Computed values

crystal	space group	case	theory	remark	highest Γ-point phonon frequency [cm⁻¹]	experiment
TlYTe2	R3m	same cell size and shape as TlBiTe2	HSE	without LO-TO splitting	170	-
Ga4C3	R-3m	-	MACE-MPA-0 (machine-learned potential)	without LO-TO splitting	532	-
SrPdH6	R-3m	-	GGA-PBEsol	without LO-TO splitting	1970	-
Sc2InAlN4	C2/m	-1.6% uniaxial strain along [100]	PET-MAD-S 1.6 (machine-learned potential)	without LO-TO splitting	693	-
SrAgZnGa	R3m	-	HSE	without LO-TO splitting	177	-
CuAgCdSnS4	I-4	-	DFT-LDA	without LO-TO splitting	334	-
PbSnTe2	R3m	-1.2% uniaxial strain along [1-100]	r²SCAN	without LO-TO splitting	140	unstrained Pb0.5Sn0.5Te (alloy, cubic rocksalt, Fm-3m): highest zone-centre phonon = 29.04 cm⁻¹ (5 K, inelastic neutron scattering)
cesium tetrafluoroaluminate	P4/mmm	-	PET-MAD-S 1.6 (machine-learned potential)	without LO-TO splitting	695	-
Au2CaSnS3Te	Cm	-	GGA-PBEsol	without LO-TO splitting	352	-
CGe2Si5	P3m1	under +1.5% shear between [11-20] and [1-100]	GGA-PBEsol	without LO-TO splitting	626	-
tellurium disulfide	R-3m	-	rev-vdW-DF2	without LO-TO splitting	288	-
Ga2S2Se	I41md	-	GGA-PBEsol	without LO-TO splitting	384	-
Cu4Zn2Sn2Se7S	P1	at 3 GPa	GGA-PBEsol	without LO-TO splitting	327	-
ordered In0.5Al0.5Sb	P-4m2	-	PBEsol+D3(BJ)-ATM+SOC	without LO-TO splitting	325	-
In3GaSe2S2	R3m	+1.5% uniaxial strain along [11-20]	r²SCAN+D3(BJ)	without LO-TO splitting	289	-
PbSi7C2Ge6	Imm2	+0.8% uniaxial strain along [001]	MACE-MPA-0 (machine-learned potential)	without LO-TO splitting	480	-